Computed values

Task: estimate the r2SCAN meta-GGA result for cubic Mg4Ag3Au in No. 229 (-1.5% (001) biaxial strain).
Answer: calculated E_gap 0.0 eV

Q: What does DFT (PBEsol) give for tetragonal CdBe4Se5 in No. 119?
A: The atomic volume is 19 Å³/atom.

Task: estimate the DFT (PBE) result for bcc cesium.
Answer: bulk modulus 2 GPa
Experiment gives it a bulk modulus of 2.1 GPa (corrected to 0 K and for zero-point phonon effects).

Task: estimate the PBE+D3 result for Al2PBi in R3m (remark: doubtful).
Answer: DOS near EF (about ±0.2 eV) 0.045 states/eV per atom

Task: estimate the r2SCAN meta-GGA result for monoclinic Sc2Ti2O7 in No. 12.
Answer: shortest Sc nearest-neighbour distance 2.055 Å and longest Sc bond length in the first coordination shell 2.173 Å

Q: What does DFT (PBEsol) give for rhombohedral LaAlO3 in R-3c (+1.5% uniaxial strain along [11-20])?
A: The lattice parameter along the a axis is 5.346 Å, the lattice parameter c is 13.04 Å, the theoretical density is 6.532 g/cm3, the average nearest-neighbor distance ⟨dNN⟩ is 2.015 Å, the shortest Al nearest-neighbour distance is 1.894 Å and the longest Al bond length in the first coordination shell is 1.912 Å.
Measurements on unstrained LaAlO3 (perovskite, R-3c) find a density of 6.532 g/cm³ (from unit-cell volume). Measurements on unstrained LaAlO3 (rhombohedrally distorted perovskite, R-3c) find a = 3.79 Å (pseudo-cubic cell).

Task: estimate the DFT-LDA result for SnReS2Se2 in P3m1 (remark: doubtful: it includes the strain energy of another functional's geometry).
Answer: E_f -0.2 eV/atom

Task: estimate the HSE06@PBE result for monoclinic ordered GeS0.25Se0.75 in No. 6.
Answer: calculated Eg (direct) 1.528 eV